Simulation summary

Task: estimate the PBEsol result for Ga5AlN6 (space group R3) (+0.5% uniaxial strain along [0001]).
Answer: cell volume per atom 11 Å^3/atom

Q: What does AM05 give for ordered In0.5Al0.5P0.5Sb0.375As0.125 (space group R3m, #160) (biaxially strained by +1% in the (0001) plane)?
A: The cell volume per atom is 27 Å^3/atom.

Task: estimate the RPBE result for GeSe3Sn2 (space group P-3m1, #164).
Answer: cell volume per atom 28 Å^3/atom

Task: estimate the PBE result for ordered InGa0.5Al0.5O3 (space group P-6m2, #187).
Answer: cell volume per atom 12 Å^3/atom

Q: What does PET-OMat-S (machine-learned potential) give for ordered Sn0.25Si0.75 (space group P-4m2, #115) (uniaxial strain ε = +1.5% along [110])?
A: The cell volume per atom is 24 Å^3/atom.

Task: estimate the PET-OMAD-S (machine-learned potential) result for HfZrV2Si2Ge2 (space group Pmm2) (-2.25% uniaxial strain along [001]).
Answer: cell volume per atom 16 Å^3/atom

Task: estimate the GFN1-xTB (tight binding) result for Si6Sn (space group R3m, #160).
Answer: cell volume per atom 23 Å^3/atom

Q: What does PBEsol give for NaPSr (space group P-62m, #189)?
A: The cell volume per atom is 25 Å^3/atom.

As measured, Ag2CO3 (P21/m) has a volume of 12.57 Å³/atom (diffraction).
Q: What does PET-OMAD-S (machine-learned potential) give for disilver carbonate (space group C2/m, #12)?
A: The cell volume per atom is 13 Å^3/atom.

Task: estimate the MACE-MPA-0 (machine-learned potential) result for ordered MgCuSi0.5Ge0.5O4 (space group Imm2, #44) (biaxially strained by +1.2% in the (100) plane).
Answer: cell volume per atom 10 Å^3/atom

Q: What does PBE give for Cs2I6MnPt (space group P-3m1, #164)?
A: The cell volume per atom is 41 Å^3/atom.

Task: estimate the PBE result for Na5O6Pb2 (space group P-31m, #162).
Answer: cell volume per atom 16 Å^3/atom

Experimentally, Pb (Fm-3m) has a volume of 30.32 Å³/atom (diffraction).
Q: What does SevenNet-0 (machine-learned potential) give for diamond-structure elemental lead (space group Fd-3m, #227)?
A: The cell volume per atom is 45 Å^3/atom.

Task: estimate the CHGNet 0.3.0 (machine-learned potential) result for Ba2TiRuO6 (space group P4/mmm) (at 6 GPa).
Answer: cell volume per atom 13 Å^3/atom

Q: What does LAK give for AsCl2GeK (space group P-6m2, #187) (4.5 GPa)?
A: The cell volume per atom is 26 Å^3/atom.

Q: What does r2SCAN give for Al3Cu2 (space group P-3m1, #164) (biaxially strained by +1.6% in the (0001) plane)?
A: The cell volume per atom is 15 Å^3/atom.

Q: What does MACE-MPA-0 (machine-learned potential) give for Cd2O6SbSc (space group Fm-3m, #225)?
A: The cell volume per atom is 13 Å^3/atom.

Q: What does GFN1-xTB (tight binding) give for AlIn5N6 (space group Cm, #8) (uniaxial strain ε = +0.75% along [100])?
A: The cell volume per atom is 17 Å^3/atom.

Q: What does PET-OMat-S (machine-learned potential) give for Co2RuTa (space group P4/mmm, #123)?
A: The cell volume per atom is 13 Å^3/atom.

Task: estimate the SevenNet-l3i5 (machine-learned potential) result for Ca4O5Zn (space group R-3m, #166).
Answer: cell volume per atom 13 Å^3/atom

Task: estimate the PET-OMAD-S+D3(BJ) (machine-learned potential) result for ordered CoGe0.25Si0.75 (space group R3, #146) (12 GPa).
Answer: cell volume per atom 10 Å^3/atom

In the lab, unstrained InP (F-43m) shows a volume of 25.03 Å³/atom (diffraction).
Q: What does GFN1-xTB (tight binding) give for WZ indium monophosphide (uniaxial strain ε = -1% along [0001])?
A: The cell volume per atom is 27 Å^3/atom.

Task: estimate the SCAN result for YAlPAs (space group R3m).
Answer: cell volume per atom 27 Å^3/atom

Task: estimate the PBEsol result for ordered Si0.5Ge0.25Sn0.25 (space group Pmm2, #25) (biaxially strained by -2.4% in the (001) plane).
Answer: cell volume per atom 24 Å^3/atom